Simulation summary

SbGaSe2Te (R3m) / DFT-LDA / density of states within about 0.4 eV of the Fermi level 0.213 states/eV per atom
PbGeCSi (P3m1) / DFT-LDA (remark: without LO-TO splitting) / highest zone-center phonon frequency 710 cm-1
TaNbWSe₄S₂ (Cm) / r²SCAN+D3(BJ)-ATM (remark: doubtful: it includes the strain energy of another functional's geometry) / energy of mixing from TaNbWS6 and TaNbWSe6 in the Cm structure -3.773 meV/atom
cupric selenide (Pmmn) / PET-MAD-S 1.6 (machine-learned potential) (remark: doubtful: it includes the strain energy of another functional's geometry) / formation energy -0.1 eV/atom; vs lab value: CuSe (P63/mmc): formation enthalpy = -39.5 kJ/mol (298 K)
intermetallic Mg₂Cu₃Ag (R-3m) / DFT-LDA / density 6.601 g/cm³ / mean distance to the nearest neighbour 2.602 Å / lattice constant a 4.877 Å / lattice constant c 12.72 Å / mean distance from Cu to its 6 nearest neighbours 2.474 Å / mean distance from Ag to its 6 nearest neighbours 2.544 Å
magnesium tin oxide MgSnO₂ (P2₁/m), (010) slab, t_film = 3.5 Å / GGA-PBEsol / calculated band gap 1.8 eV
titanium vanadium silicide TiVSi₄ (P2/c), (001) slab, t_film = 5.8 Å / GGA-PBE / work function 4.8 eV
SnPb₃S₂Se₂, two-dimensional crystal / GGA-PBEsol / energy of mixing from Sn2SSe and Pb2SSe as such sheets 4.154 meV/atom
BiSbTe₃ (R3m), two-dimensional crystal, 3-layer stack / DFT-LDA / mean electron effective mass 0.08 m_e
ScInN2, (110) film, about 9 Å thick ({100} on the underlying cubic axes) / vdW-DF2 / electron affinity 4.0 eV
CdTiPAs (R3m) / GGA-PBEsol / lattice constant a 4.206 Å / lattice constant c 18.95 Å
titanium platinum silicide TiPtSi (I-4m2), neutral Pt_{Ti} center, 24-atom supercell, -0.8% in-plane biaxial strain, (001)-oriented in the ordered crystal's frame / DFT-LDA (remark: doubtful) / net spin moment of the cell 0.002 μB / largest spin moment on one atom 0.000 μB
alpha-copper indium selenide(110), t_film = 8.3 Å / GGA-PBE / electron affinity 4.4 eV; vs lab value: CuInSe2 (I-42d): electron affinity = 4.58 eV
V2WTi (Fm-3m), (110) surface, 8.7 Å film / GGA-PBEsol / work function 4.7 eV
β-Ge3N4 (P63/m), neutral N vacancy (site 1 of 2), 42-atom cell, Ge-rich / GGA-PBE / formation energy 2.5 eV
cadmium mercury telluride CdHgTe₂ (P3m1), (11-20) slab, t_film = 6.9 Å / PBE+D3 / ionization energy 5.2 eV
CaMgSi2O6 (R-3) / DFT-LDA (remark: doubtful) / hole mass (harmonic mean over directions) 4.535 m_e
gallium aluminum antimonide Ga₂AlSb₃ (I-4m2) / r²SCAN / lattice constant a 4.361 Å / lattice constant c 18.36 Å / density 5.056 g/cm³ / mean distance to the nearest neighbour 2.662 Å / shortest distance between two atoms 2.659 Å
Mg3ZnO4 (C2/m), (010) surface, 7.5 Å film / HSE06@PBE / electron affinity 2.9 eV
TaMoCN(11-20) (P3m1), t_film = 4.4 Å / revPBE / work function 3.9 eV
orthorhombic germanium(II) selenide, two-dimensional crystal, 4-layer stack / rev-vdW-DF2 / electron affinity 3.9 eV; vs lab value: GeSe (Pnma): electron affinity = 4.27 eV (ionisation energy less the band gap)
HfO2 (P42/nmc), (101) surface, 11.9 Å film / r²SCAN / surface energy 1.3 J/m2
NbMo, (100) film, about 8 Å thick, with W for the outermost Mo / GGA-PBE / mean distance to the nearest neighbour 2.682 Å / height between the outermost atoms 6.343 Å / distance from a replaced site to the nearest atom of the rest of the film 2.621 Å
cobalt metal, (111) slab, roughly 10 Å in thickness, outermost Co sites occupied by Fe / GGA-PBEsol / mean distance to the nearest neighbour 2.444 Å / height between the outermost atoms 8.061 Å / distance from a replaced site to the nearest atom of the rest of the film 2.481 Å